[DFT-PBEsol] Rb4AgFeF8 in C2/m (remark: not the ground state; doubtful: the k-mesh, or the interpolation on it, may be too coarse): magnetization M = 0.32 μB per atom
[DFT-r2SCAN] tetragonal tungsten digermanide (WGe2) in No. 139, at a pressure of 4.5 GPa: near-Fermi-level density of states (DOS, window half-width ≈ 0.2 eV) = 0.192 states/eV per atom, average electron speed at the Fermi level = 4.795 10⁵ m/s
[DFT-PBEsol] hexagonal caesium platinide (Cs2Pt) in No. 194: theoretical smallest direct gap = 1.835 eV
[DFT-PBEsol] LiZn in Pm-3m: near-Fermi-level density of states (DOS, window half-width ≈ 0.2 eV) = 0.302 states/eV per atom, average electron speed at the Fermi level = 10.78 10⁵ m/s
[PET-OMat-S (machine-learned potential)] monoclinic Ni3Sn4 in No. 12: V/N = 18.2 Å^3/atom; vs lab value: volume = 17.86 Å³/atom (diffraction)
[SevenNet-0 (machine-learned potential)] tetragonal Hf2ZrSnO8 in No. 111: softest optical mode frequency at q = 0 (negative if unstable) = -27.41 cm^-1
[RPBE] Mg6SnP in Amm2 (remark: doubtful): near-Fermi-level density of states (DOS, window half-width ≈ 0.2 eV) = 0.361 states/eV per atom
[DFT-r2SCAN] rhombohedral K2Sn2O3 in No. 166: theoretical bandgap = 1.35 eV
[PBE+D3(BJ)] 1T-titanium(IV) selenide, +1.5% (0001) biaxial strain: out-of-plane strain normal to (0001) = -0.746 %
[DFT-PBE] orthorhombic PdRuFe4 in No. 67: ΔHf = 0.11 eV/atom
[PET-OMat-S (machine-learned potential)] Ge4Sn in I-4m2: isotropic shear modulus μ (Hill approximation) = 33.58 GPa, aggregate Young's modulus Y (VRH) = 82.48 GPa, elastic tensor component C11 = 99.45 GPa, elastic tensor component C12 = 16.68 GPa, elastic tensor component C13 = 35.32 GPa, elastic tensor component C33 = 81.19 GPa
[rVV10] rhombohedral TaAsCl in No. 160, at a pressure of 1 GPa: near-Fermi-level density of states (DOS, window half-width ≈ 0.2 eV) = 0.467 states/eV per atom
[DFT-PBEsol] HfZrCrN3 in Imm2 (remark: doubtful): V/N = 10.6 Å^3/atom
[DFT-r2SCAN] AuCuSn8 in C222: V/N = 24.7 Å^3/atom
[HSE06@PBE] rhombohedral lutetium sesquioxide (Lu2O3) in No. 167: theoretical smallest direct gap = 6.255 eV; vs lab value: Lu2O3 (cubic, Ia-3): band gap = 5.8 eV
[DFT-PBEsol] monoclinic Cu4O2SeS in No. 3, -0.75% (001) biaxial strain: longest S–neighbour distance in the first coordination sphere = 2.275 Å
[PBE+U] monoclinic RbVGe3O8 in No. 8: V/N = 11.6 Å^3/atom
[DFT-PBEsol] hexagonal HfWAl in No. 187: density = 12.47 g/cm3, average nearest-neighbor distance = 2.713 Å, a-axis lattice constant = 4.671 Å, cell parameter along the c axis = 2.744 Å, avg. NN distance at the Hf site (11 neighbors) = 2.885 Å
[DFT-r2SCAN] monoclinic Ta5NbC6 in No. 12, +0.8% [100] uniaxial strain: near-Fermi-level density of states (DOS, window half-width ≈ 0.4 eV) = 0.306 states/eV per atom, strain energy = 1.111 meV/atom, applied uniaxial stress (σ > 0 for tension) = 3.891 GPa
[DFT-PBEsol] ZnCu in P4mm, on the lattice of MgCu (remark: doubtful): near-Fermi-level density of states (DOS, window half-width ≈ 0.2 eV) = 0.297 states/eV per atom
[DFT-PBEsol] monoclinic InGa5N6 in No. 8, (001) in-plane biaxial strain of +1%, no out-of-plane cell relaxation: average nearest-neighbor distance = 1.967 Å, shortest N–X distance (X in the first shell) = 1.926 Å, longest N–neighbour distance in the first coordination sphere = 2.142 Å
[DFT-PBE] orthorhombic Ti2NbVSi4 in No. 47, (001) in-plane biaxial strain of +3%, no out-of-plane cell relaxation: average nearest-neighbor distance = 2.593 Å, shortest Si–X distance (X in the first shell) = 2.557 Å, longest Si–neighbour distance in the first coordination sphere = 2.995 Å
[TPSS] Sc4InAlN6 in Cm (remark: doubtful: it includes the strain energy of another functional's geometry): ΔHf = -1.45 eV/atom
[HSE06@PBE] tetragonal CSi9 in No. 82: theoretical bandgap = 1.33 eV